DFT (PBEsol) run on TlCdCrBr6 (#149), at the lattice parameters of TlCdCrCl6 finished: highest spin magnetic moment among all atomic sites = 2.852 Bohr magnetons, E_MCA (positive: easy axis, negative: easy plane) = -0.013 meV atom⁻¹, magnetocrystalline anisotropy energy density (positive for an easy axis) = -0.078 MJ/m³, M_orb for the most magnetic atomic species = 0.018 Bohr magnetons
PET-OMat-S (machine-learned potential) run on L12 triuranium silicide finished: volume per atom = 19 Å3/atom; vs experiment: volume 20.52 Å³/atom (diffraction)
OFR2 run on TiReSTe3 (#156) finished: calculated electronic band gap = 0.0 eV
DFT (PBEsol) run on ZrV2N (#129) (remark: without LO-TO splitting) finished: highest phonon wavenumber at q = 0 (without LO–TO splitting) = 544 1/cm
DFT (r2SCAN) run on InAl4P2As3 (#44), at the lattice parameters of InGa4P2As3 finished: avg. NN distance rNN = 2.421 Å, mean Al-site bond distance (CN = 4) = 2.420 Å
DFT (r2SCAN) run on Fe3RhSi4 (#146) finished: net magnetization = 0.4 μ_B/atom
PET-OMat-S (machine-learned potential) run on V2CrN (#194) (remark: without LO-TO splitting) finished: highest phonon wavenumber at q = 0 (without LO–TO splitting) = 651 1/cm
PET-OMat-S (machine-learned potential) run on La2Hg6SiGe (#38) finished: formation energy per atom = -0.3 eV atom⁻¹
optB88-vdW run on AgCo3Al4 (#123) finished: volume per atom = 13 Å3/atom
DFT (r2SCAN) run on ZrTi3Ge2 (Fmm2) finished: longest center-to-vertex distance in the Ge coordination polyhedron = 2.761 Å
DFT (PBEsol) run on Zr2CuAu3 (#99) finished: average DOS within approximately ±0.2 eV of the Fermi level = 0.529 states/eV per atom
DFT (PBEsol) run on CoPtGeSi (#26), shear strain of +1.8% between the [001] and [100] directions finished: average DOS within approximately ±0.2 eV of the Fermi level = 0.244 states/eV per atom, E(ε) − E(0) = 1.578 meV atom⁻¹, shearing stress (τ) = 2.048 GPa
PET-OMAD-S (machine-learned potential) run on In3GaAs3Bi (#123) finished: second-order elastic constant C44 = 9.08 GPa, Voigt-Reuss-Hill Poisson ratio ν_VRH = 0.344, polycrystalline longitudinal elastic wave velocity vl = 3.461 km s⁻¹, shear sound speed (polycrystalline) = 1.688 km s⁻¹, elastic-constant Debye temperature TD = 196.2 K
GW (G0W0 from r2SCAN) run on Na4GaBr5 (C2/m), on the lattice of Na4GaI5 finished: calculated electronic band gap = 5.6 eV
hybrid DFT (HSE06) run on Cu2CdSnTe4 (I-42m), -1.2% biaxial strain in the (110) plane finished: calculated min. direct gap = 0.651 eV
HSE06+BSE run on LaFCl2 (#160), under uniaxial strain of +1.5% in the [1-100] direction, other dimensions fixed (remark: doubtful) finished: binding energy of the lowest zero-momentum exciton = 1.425 eV, lowest dipole-allowed exciton energy = 4.698 eV, BSE refractive index at 589 nm = 1.867
PBEsol+DMFT run on Zr2CrN (#194) (remark: not the ground state) finished: largest screened d-shell local moment in the paramagnetic phase = 4.027 Bohr magnetons, largest instantaneous d-shell moment m_inst = 4.181 Bohr magnetons
PET-OMAD-S (machine-learned potential) run on Cu2CdSiSe2Te2 (#42), under biaxial strain of -1.5% in the (100) plane finished: volume per atom = 24 Å3/atom
MACE-MPA-0 (machine-learned potential) run on Mo2RuNiSi2 (#46) finished: volume per atom = 16 Å3/atom
hybrid DFT (HSE06) run on lanthanum yttrium oxide (LaYO3) (#187), under biaxial strain of +1.6% in the (0001) plane finished: effective mass of electrons = 0.52 m_e
DFT (PBEsol) run on bismuth antimonate (BiSbO4) (#65) finished: photon energy at which the absorption coefficient reaches 10 μm⁻¹ = 2.062 eV, R(589 nm) = 30.26 %, refractive index at a wavelength of 589 nm = 3.333
PET-OMat-S (machine-learned potential) run on NiCr2TiSe6 (#146) finished: formation energy per atom = -0.6 eV atom⁻¹
DFT (r2SCAN) run on ReSnTeS2Se (#8), under biaxial strain of +3% in the (010) plane finished: volume per atom = 26 Å3/atom
DFT (PBEsol) run on Ag3SeH (#221) finished: formation energy per atom = 0.1 eV atom⁻¹
HSE06+D3 run on C6H10S2 (#14) finished: shortest C–neighbor distance in the first coordination shell = 1.082 Å, longest center-to-vertex distance in the C coordination polyhedron = 1.096 Å
optB88-vdW run on ZrMn6AlIn3Sn2 (#187), FM spin arrangement finished: net magnetization = 0.9 μ_B/atom
hybrid DFT (HSE06) run on Cd3BeSe4 (R3m) finished: ρ = 5.302 g/cm³, avg. NN distance rNN = 2.496 Å, lattice parameter a = 4.160 Å, length of lattice vector c = 41.50 Å, mean Be-site bond distance (CN = 4) = 2.407 Å
DSH run on Pb2HgO2Cl2 (C2/m), +2.4% biaxial strain in the (010) plane, other dimensions held finished: calculated min. direct gap = 4.307 eV, median energy of optical transitions = 8.089 eV
DFT (PBEsol) run on Pb2Hf2ZrO8 (#12), 20 GPa finished: calculated electronic band gap = 2.8 eV
HSE12s run on C10H10Cl2CdN6O2 (#2), 2 GPa finished: calculated electronic band gap = 3.8 eV
DFT (PBEsol) run on dimolybdenum nitride (Mo2N) (#136) finished: formation energy per atom = -0.3 eV atom⁻¹; vs experiment: Mo2N (phase not stated): formation enthalpy -19.5 kcal/mol (298 K)
DFT (PBEsol) run on Gd2Ni8PbGe (#71) finished: ρ = 10.15 g/cm³, avg. NN distance rNN = 2.466 Å, lattice parameter a = 4.957 Å, b = 8.122 Å, length of lattice vector c = 8.646 Å, mean Pb-site bond distance (CN = 8) = 2.599 Å